We ran r²SCAN on hexagonal SrCuP (space group P63/mmc, No. 194) and found that its ΔE_f is -1.0 eV/atom. When rock-salt ZrC (space group Fm-3m) is calculated with a learned potential, quasi-harmonic to first order, on a structure that the potential relaxed and DFT didn't, the average linear thermal expansion coefficient at 300 K (machine-learning potential) is 5.3 ppm/K, the MLIP-predicted mean CLTE, 300 K to 1000 K is 6.3 ppm/K, the average Grüneisen parameter at 300 K from a machine-learning potential is 1.55, the thermal pressure coefficient αK_T at 300 K (MLIP) is 3.70 MPa/K, the lattice thermal expansion coefficient (1/a)(da/dT) at 300 K with an ML potential is 5.3 ppm/K and the linear thermal expansivity parallel to b at T = 300 K (machine-learned force field) is 5.3 ppm/K. Experimentally, it has a linear thermal expansion coefficient of 6.93 10⁻⁶/K (face-centred cubic) and a linear thermal expansion coefficient of 6.6 10⁻⁶/K (ceramic, mean up to this temperature). We ran r²SCAN on the (10-11) surface of trigonal Ba4TiSn3Si12O36 (space group P312, No. 149) (remark: may be polar) and found that its surface energy per unit area is 1.3 J/m2. We ran HSE06 on α-germanium monoselenide and found that its theoretical minimum direct band gap is 1.38 eV. In experiments on it, the smallest direct gap is 1.21 eV (orthorhombic layered, 300 K, photoreflectance). We ran HSE06 on thorianite (thorium oxide) and found that its ΔE_f is -4.0 eV/atom. In the lab, it shows a formation enthalpy of -292 kcal/mol, or -4.22 eV/atom (fluorite). When the (131) surface of triclinic ordered Ge0.1875Si0.8125 (space group P1, No. 1) is calculated with r²SCAN (remark: may be polar), the surface energy per unit area is 1.6 J/m2. We ran r2SCAN with the coupling to phonons on orthorhombic Cu3SeBr2 (space group Imm2, No. 44) and found that its electronic heat capacity coefficient calculated with r2SCAN, after any correction for spin-orbit interaction is 9.36 mJ/(mol K²). We ran r²SCAN on rhombohedral RbInO2 (space group R-3m, No. 166) and found that its clamped-ion permittivity ε_∞ computed with the r2SCAN functional is 3.75. When Cu2Mg(PO4)2 (space group P-1) (temperature: 300, mass of: Mg, mass: 63.5) is calculated with Boltzmann equation in the hybrid HSE06, with Mg's mass set to 63.5, the HSE06-BTE average phonon linewidth normalized by frequency at 300 K with mass substitution on one element is 3.70 %, the κ_C/(κ_P + κ_C) at T = 300 K (phonon BTE, HSE06, mass substitution on one element) is 20.37 %, the HSE06-BTE ratio of four-phonon to total scattering for heat-conducting modes at T = 300 K, with the mass of one atomic species altered is 16.7 % and the phonon mean free path at 50% cumulative lattice thermal conductivity at 300 K (BTE, HSE06, one element's mass changed) is 30.2 nm. When olivine-type Mg2SiS4 is calculated with r2SCAN+rVV10, the r2SCAN Boltzmann-transport lattice thermal conductivity κ_l along the best-conducting direction at 300 K is 7.32 W/m·K and the κ_L enhancement of the isotopically pure crystal over natural abundance at 300 K in r2SCAN with van der Waals interactions is 1.8 %. When tetragonal W2CuAl5 (space group P4/mmm, No. 123) is calculated with r²SCAN, the net magnetic moment μ is 0.0 Bohr magnetons per atom. When the (001) surface of monoclinic Cd2Si2AsP3 (space group C2, No. 5) is calculated with r²SCAN, the surface energy per unit area is 0.8 J/m2. When tetragonal ordered CdSe0.5S0.5 (space group I-42d, No. 122) is calculated with HSE06, the theoretical E_g is 1.8 eV. We ran r2SCAN+D4 on orthorhombic AuSbSe (space group Pca21, No. 29) and found that its net magnetic moment μ is 0.0 Bohr magnetons per atom. When tetragonal SrPb2SnTe4 (space group P4/mmm, No. 123) is calculated with HSE06, the theoretical minimum direct band gap is 1.20 eV. We ran isotropic Eliashberg theory in r2SCAN on orthorhombic Tb3Ag3Ga8 (space group Immm, No. 71) and found that its superconducting critical temperature T_c from the isotropic Eliashberg equations is 0.0 K.